ScNbO4 [Cmmm], -0.75% uniaxial strain along [100]
functional: LAK
calculated energy gap: 2.62 eV
experimental value: unstrained ScNbO4 (monoclinic wolframite-type, P2/c): band gap = 4.8 eV (powder, UV-vis diffuse reflectance)

CsKGe2Br6 [Pm], -3% [100] uniaxial strain, lateral dimensions fixed
functional: HSE06@PBE
calculated energy gap: 3.86 eV

NbNCl [Pmn21]
functional: r²SCAN+D3(BJ)
calculated energy gap: 0.00 eV

In2O3 [Pbca], +0.75% shear strain between [100] and [001]
functional: PBE0
calculated energy gap: 3.35 eV
experimental value: unstrained In2O3 (cubic, Ia-3): band gap = 2.8 eV

Na4CuPdF8 [P-1], -0.8% biaxial strain in the (100) plane
functional: HSE06 hybrid DFT
calculated energy gap: 3.53 eV

CsTlH2 (cesium thallium hydride) [R-3m]
functional: PBE+SOC
calculated energy gap: 0.00 eV

niobium pentoxide (Nb2O5) [Pbam], +1% [010] uniaxial strain, lateral dimensions fixed
functional: HSE06 hybrid DFT
calculated energy gap: 3.99 eV
experimental value: unstrained Nb2O5 (phase not stated): band gap = 3.4 eV (approximate)

Ga3AlP4 [Amm2], at 6 GPa
functional: DFT (PBE)
calculated energy gap: 1.47 eV

PtMoSe4, sheet
functional: HSE06 hybrid DFT
calculated energy gap: 0.00 eV

galena (PbS) [Fm-3m], -1.5% biaxial strain in the (001) plane
functional: optB86b-vdW
calculated energy gap: 0.29 eV
experimental value: unstrained PbS (Fm-3m): band gap = 0.41 eV (powder, diffuse reflectance)

CaMg2N2 [P-3m1]
functional: HSE06@PBE
calculated energy gap: 3.27 eV
experimental value: band gap = 3.25 eV (powder, optical reflectance)

GeSiN2 [R3m]
functional: HSE06@PBE
calculated energy gap: 2.42 eV

InB2Sb3 [Imm2]
functional: DFT (PBE)
calculated energy gap: 0.00 eV

RhCo intermetallic [P3m1], (0001)-plane biaxial strain: -1.2%
functional: rSCAN
calculated energy gap: 0.00 eV

SbBP2 [P-4m2]
functional: HSE06 hybrid DFT
calculated energy gap: 0.00 eV

SnGe2O6 [C2], (001)-plane biaxial strain: -1.2%
functional: r2SCAN meta-GGA
calculated energy gap: 3.27 eV